## tetragonal Ag2CdPbO4 (I-42m)
LDA results
volume: 16.3 Å³/atom

## rhombohedral AlGaSnI6 (R3)
HSE06+D3(BJ) results
volume: 38.3 Å³/atom

## Cd2GeSiSb4 (I-4), at 3 GPa
PET-OMat-S (machine-learned potential) results
volume: 30.1 Å³/atom

## Fe2P-type Pd2Ge, +1% (0001) biaxial strain
r²SCAN+SOC results
volume: 15.1 Å³/atom

## 1T-MnSe2
vdW-DF-cx results
volume: 19.8 Å³/atom
experiment: MnSe2 (Pa-3): volume 22.02 Å³/atom (diffraction)

## tetragonal W2Mo2Si7Ge (I4mm)
r2SCAN results
volume: 13.6 Å³/atom

## tetragonal ZrRuPdSi2 (I-4m2)
HISS results
volume: 15.2 Å³/atom

## orthorhombic Ga5PAs3Sb (Imm2)
PET-MAD-S 1.6+D3(BJ) (machine-learned potential) results
volume: 23.0 Å³/atom

## tetragonal CaYIr2 (P4/mmm)
HSE06 results
volume: 19.6 Å³/atom

## monoclinic MoSnS2Te2 (C2)
r2SCAN results
volume: 37.4 Å³/atom

## B20 RhSi (P2_13)
PBEsol results
volume: 12.8 Å³/atom
experiment: RhSi (P21/c): volume 13.04 Å³/atom (diffraction)

## rhombohedral Ag8SF6 (R-3), +1% (10-10) biaxial strain
r2SCAN results
volume: 16.0 Å³/atom

## CuPt-ordered InSb0.5As0.5
vdW-DF3-opt1 results
volume: 31.7 Å³/atom

## tetragonal Ba2MgS2Br2 (I4/mmm), +1% (100) biaxial strain
PBEsol results
volume: 28.7 Å³/atom

## LaTiPt2Zn (I-4m2), +2.25% biaxial strain in the (100) plane
SevenNet-l3i5 (machine-learned potential) results
volume: 20.2 Å³/atom

## zinc-blende Si0.5Ge0.5, -1.2% (110) biaxial strain
HSE06 results
volume: 21.0 Å³/atom